Compound	Symmetry	Case	Functional	Remark	Result	measured
WMoSn	I4/mmm	+1% (001) biaxial strain	r2SCAN	-	lattice constant a 3.228 Å; lattice constant c 21.78 Å; density 11.66 g/cm³; mean distance to the nearest neighbour 2.745 Å; shortest distance from W to its first shell of neighbours 2.691 Å; longest distance from W to its first shell of neighbours 3.228 Å	-
HfSn$_2$O$_6$	P$\bar{3}$1m	-1.2% strain applied along the [0001] axis	r2SCAN	-	lattice constant a 5.273 Å; lattice constant c 4.494 Å; density 7.855 g/cm³; mean distance to the nearest neighbour 2.071 Å; shortest distance from Sn to its first shell of neighbours 2.066 Å; longest distance from Sn to its first shell of neighbours 2.066 Å	-
TaNbWMo	I4/mmm	-	r2SCAN	-	lattice constant a 4.555 Å; lattice constant c 12.89 Å; density 13.75 g/cm³; mean distance to the nearest neighbour 2.785 Å; shortest distance from W to its first shell of neighbours 2.789 Å; longest distance from W to its first shell of neighbours 2.799 Å	TaNbWMo (bcc, Im-3m): density 13.75 g/cm³ (as-cast, near-equiatomic)
BeHg$_4$Se$_5$	I$\bar{4}$	-	r2SCAN	-	lattice constant a 9.395 Å; lattice constant c 5.987 Å; density 7.581 g/cm³; mean distance to the nearest neighbour 2.458 Å; shortest distance from Hg to its first shell of neighbours 2.661 Å; longest distance from Hg to its first shell of neighbours 2.704 Å	-
chalcopyrite CuGaS$_2$	-	-0.75% (001) biaxial strain	HSE06	-	lattice constant a 5.325 Å; lattice constant c 10.62 Å; density 4.352 g/cm³; mean distance to the nearest neighbour 2.297 Å; shortest distance from S to its first shell of neighbours 2.290 Å; longest distance from S to its first shell of neighbours 2.318 Å	unstrained CuGaS2 (chalcopyrite, I-42d): a = 5.36, c = 10.49 Å (298 K), density 4.35 g/cm³
Ta$_4$NbVN$_6$	P$\bar{6}$	-	r2SCAN	-	lattice constant a 5.165 Å; lattice constant c 5.737 Å; density 11.92 g/cm³; mean distance to the nearest neighbour 2.065 Å	-
Ru2CuAl3	P2/m	-	r2SCAN	-	lattice constant a 4.128 Å; lattice constant b 3.051 Å; lattice constant c 6.574 Å; density 7.319 g/cm³; mean distance to the nearest neighbour 2.537 Å; mean distance from Cu to its 14 nearest neighbours 2.744 Å	-
Na$_2$Bi$_2$O$_2$SSe	P4mm	-0.75% strain applied along the [001] axis	r2SCAN	-	lattice constant a 4.046 Å; lattice constant c 9.325 Å; density 6.604 g/cm³; mean distance to the nearest neighbour 2.532 Å; shortest distance from Na to its first shell of neighbours 2.690 Å; longest distance from Na to its first shell of neighbours 2.861 Å	-
FeB-type LaSi	-	-	PBEsol	-	lattice constant a 8.356 Å; lattice constant b 3.963 Å; lattice constant c 5.983 Å; density 5.599 g/cm³; mean distance to the nearest neighbour 2.801 Å	a = 8.392, b = 3.999, c = 6.062 Å (X-ray diffraction, on the paper's own axes), density 5.43 g/cm³ (X-ray)
Al$_2$BAs$_3$	Imm2	+0.5% (100) biaxial strain	PBEsol	-	lattice constant a 3.742 Å; lattice constant b 11.46 Å; lattice constant c 5.487 Å; density 4.088 g/cm³; mean distance to the nearest neighbour 2.217 Å; shortest distance from Al to its first shell of neighbours 2.426 Å	-
NiPt	R$\bar{3}$m	+1.5% (10$\bar{1}$0) biaxial strain	r2SCAN	-	lattice constant a 2.687 Å; lattice constant c 12.91 Å; density 15.47 g/cm³; mean distance to the nearest neighbour 2.657 Å; shortest distance from Ni to its first shell of neighbours 2.657 Å; longest distance from Ni to its first shell of neighbours 2.740 Å	-
K$_3$Ta$_2$BiO$_9$	P$\bar{3}$m1	+1.5% (0001) biaxial strain	HSE06	-	lattice constant a 5.788 Å; lattice constant c 6.913 Å; density 6.889 g/cm³; mean distance to the nearest neighbour 2.171 Å; shortest distance from O to its first shell of neighbours 1.988 Å; longest distance from O to its first shell of neighbours 2.091 Å	-
CoB	Pnma	+0.8% (001) biaxial strain	r2SCAN	-	lattice constant a 5.154 Å; lattice constant b 3.069 Å; lattice constant c 3.856 Å; density 7.594 g/cm³; mean distance to the nearest neighbour 1.953 Å; shortest distance from B to its first shell of neighbours 1.842 Å	CoB (Pnma): a = 5.243, b = 3.037, c = 3.948 Å (diffraction, on the paper's own axes); unstrained CoB (Pnma): density 7.25 g/cm³ (single crystal, 291 K, specific gravity)
NiGa$_2$S$_4$	C2/m	-	rVV10	-	lattice constant a 6.361 Å; lattice constant b 3.671 Å; lattice constant c 12.06 Å; density 3.848 g/cm³; mean distance to the nearest neighbour 2.304 Å; β of the conventional cell 90.04 °	-
FrRbSe$_4$	C2/m	-	PBEsol	-	lattice constant a 8.725 Å; lattice constant b 4.369 Å; lattice constant c 10.65 Å; density 5.178 g/cm³; mean distance to the nearest neighbour 2.783 Å; β of the conventional cell 99.28 °	-
BaPbMgO$_2$Br$_2$	Cm	-	r2SCAN	doubtful: two programs disagree under PBEsol	lattice constant a 12.21 Å; mean distance from the Mg site to its 2 nearest neighbours 1.942 Å	-